DFT results

We ran PBEsol on a neutral native nitrogen interstitial in nitratine (NaNO₃) (R3̄c) (30-atom supercell, elemental reference states) (remark: doubtful: it includes the strain energy of another functional's geometry) and found that its formation energy is 2.29 eV.

When a sheet of Sb4SeTe5 (C2/m) (1 layer) is calculated with LDA (remark: doubtful: it includes the strain energy of another functional's geometry), the formation energy per atom is -0.07 eV atom⁻¹.

We ran PBE+D3(BJ) on a 2D form of rhombohedral InYSSe₂ (R3m) (3-layer) and found that its cleaving energy is 0.39 J m⁻².

When carbon replacing nitrogen (site 2 of 2) in orthorhombic Sc₂AlN₃ (Immm) (16.7% C substitution) is calculated with PBEsol (remark: doubtful), the total spin magnetic moment of the cell is 0.002 μ_B and the maximum site-projected spin moment is 0.001 μ_B.

We ran PBEsol on selenium replacing fluorine in hexagonal H₄PF (P6₃mc) (1/6 substitution) and found that its mean separation between the doped site and its nearest neighbour (NN) is 1.518 Å and its relative change in mean atomic volume is 7.721 %.

We ran PBEsol on the (10-10) surface of NiAs-type MnSb (P63/mmc) (3.5 Å film) and found that its calculated electronic band gap is 0.00 eV.

We ran MEAM (force field) on tetragonal Ni₂CoFe₂ (I4mm) and found that its second-order elastic constant C44 is 85.82 GPa, its polycrystalline Poisson's ratio ν (Hill average) is 0.334, its longitudinal sound velocity vl (polycrystalline) is 5.802 km s⁻¹, its polycrystalline transverse sound velocity is 2.898 km s⁻¹ and its elastic Debye temperature θD is 430.1 K.

When monoclinic MoW₃Se₃S₃Te₂ (Pm) is calculated with PBE+D3(BJ), the harmonic mean of the directional hole effective masses is 0.881 m_0 and the energy of mixing ΔE_mix (reference states: W₃MoS₆Te₂ and W₃MoSe₆Te₂, both in space group Pm) is 13.09 meV per atom.

When a sheet of InGaSe2 (R3m) (1 layer) is calculated with LDA, the formation energy per atom is -0.46 eV atom⁻¹.

When the (100) surface of orthorhombic NiPtGe₂ (Pmn2₁) (thickness t = 5.4 Å) is calculated with vdW-DF-cx, the near-Fermi-level density of states (DOS, window half-width ≈ 0.4 eV) is 0.526 states/eV per atom.

We ran PBEsol on the (001) surface of rock-salt HfN (Fm3̄m) (thickness t = 13.5 Å) and found that its work function Φ is 2.34 eV. Measurements on HfN (Fm-3m) find a work function of 3.7 eV.

We ran r2SCAN+rVV10 on phosphorus replacing oxygen (site 2 of 3) in orthorhombic TiSi₃O₈ (Immm) (1/24 substitution) (remark: doubtful: it includes the strain energy of another functional's geometry) and found that its substitutional energy is 9.53 eV.

When tetragonal TaScO₄ (I4̄m2) is calculated with PBEsol, the isotropic shear modulus μ (Hill approximation) is 55.68 GPa, the Hill Young's modulus EH is 151.2 GPa, the second-order elastic constant C11 is 399.5 GPa and the second-order elastic constant C12 is 101.8 GPa.

We ran LDA on a neutral Al vacancy in GaAlO3 (R3c) (40-atom cell, from the pure elements) (remark: doubtful: it includes the strain energy of another functional's geometry) and found that its formation energy is 13.16 eV.

When gallium on a lattice site in body-centered tetragonal In (12.5% Ga substitution) is calculated with r2SCAN (remark: doubtful: the k-mesh, or the interpolation on it, may be too coarse), the near-Fermi-level density of states (DOS, window half-width ≈ 0.4 eV) is 0.472 states/eV per atom.

We ran LDA on nitrogen replacing oxygen (site 3 of 10) in monoclinic VNb₂TaO₁₀ (Pm) (5% N substitution) and found that its a-axis lattice constant is 3.849 Å, its length of lattice vector b is 3.794 Å, its c lattice constant is 12.60 Å, its mean dopant-site bond length (CN = 3) is 1.984 Å and its relative change in mean atomic volume is 0.479 %.

We ran PBEsol on the (111) surface of cuprite (Cu₂O) (thickness t = 7.3 Å) and found that its surface energy γ is 0.93 J m⁻².

When the (112̄0) surface of trigonal GeSiCSn (P3m1) (thickness t = 5.6 Å) is calculated with PBE, the surface energy γ is 0.92 J m⁻².

We ran PBE on a neutral oxygen vacancy (site 2 of 6) in orthorhombic HfZr₃O₈ (Amm2) (24-site supercell) and found that its calculated largest energy gap near the Fermi level is 2.657 eV and its calculated highest occupied to lowest unoccupied eigenvalue gap is 1.102 eV.

When the (010) surface of orthorhombic AlIn₂As₂Sb (Imm2) (thickness t = 8.7 Å) is calculated with PBE, the conduction band minimum below the vacuum level is 3.95 eV.

We ran PBE+D3(BJ) on antimony replacing sulfur (site 1 of 3) in trigonal Hf₂S₃Se (P3m1) (1/12 substitution) and found that its a-axis lattice constant is 3.635 Å, its c lattice constant is 11.84 Å, its mean dopant-site bond length (CN = 3) is 2.923 Å and its relative change in mean atomic volume is 1.043 %.

When a neutral Au-on-Co antisite in AuCoAs2 (P-3m1) (36-atom cell) is calculated with rSCAN, the near-Fermi-level density of states (DOS, window half-width ≈ 0.4 eV) is 0.588 states/eV per atom.

We ran PBEsol on the (100) surface of monoclinic CrWSi₄ (C2/m) (thickness t = 3.8 Å) (remark: doubtful) and found that its surface energy γ is 2.61 J m⁻².

We ran PBEsol on the (100) surface of orthorhombic NbBiTe₄ (Pmn2₁) (thickness t = 5.7 Å) and found that its ionization potential (IP) is 4.89 eV.

We ran PBE+D3 on a neutral native fluorine interstitial in tetragonal AlKF₄ (P4/mbm) (24-atom supercell, elemental reference states) (remark: doubtful: it includes the strain energy of another functional's geometry) and found that its formation energy is 1.30 eV.

When a neutral carbon vacancy (site 3 of 3) in monoclinic Ti₂Ta₃C₅ (C2/m) (30-atom supercell, elemental reference states) is calculated with optB88-vdW (remark: doubtful: it includes the strain energy of another functional's geometry), the formation energy is 1.04 eV.

When the (112̄0) surface of rhombohedral Al₂GaIn₂P₅ (R3m) (thickness t = 4.0 Å) is calculated with r2SCAN0+D4, the calculated direct gap Eg,dir is 3.736 eV.

We ran r2SCAN+D3(BJ) on a neutral phosphorus vacancy in monoclinic AlB₂N₂P (Cm) (36-atom supercell, elemental reference states) and found that its formation energy is 3.32 eV.

We ran PBE+D3(BJ) on rhenium replacing molybdenum (site 1 of 3) in hexagonal Mo₂S₃Se (P6̄m2) (1/12 substitution) (remark: doubtful) and found that its total spin magnetic moment of the cell is 0.419 μ_B and its maximum site-projected spin moment is 0.073 μ_B.

We ran r2SCAN+D3(BJ) on orthorhombic TiWSe₄ (Pmma) and found that its average volume per atom is 21.2 Å³ per atom.

When the (112̄0) surface of trigonal CuLiCl₂ (P3m1) (thickness t = 7.8 Å) is calculated with PBE+D3, the ionization potential (IP) is 5.32 eV.

We ran PET-MAD-S 1.6 (machine-learned potential) on orthorhombic KO₃Cl (Pnma) and found that its average volume per atom is 17.1 Å³ per atom. Measurements on it find a volume of 17.35 Å³/atom (296 K, diffraction).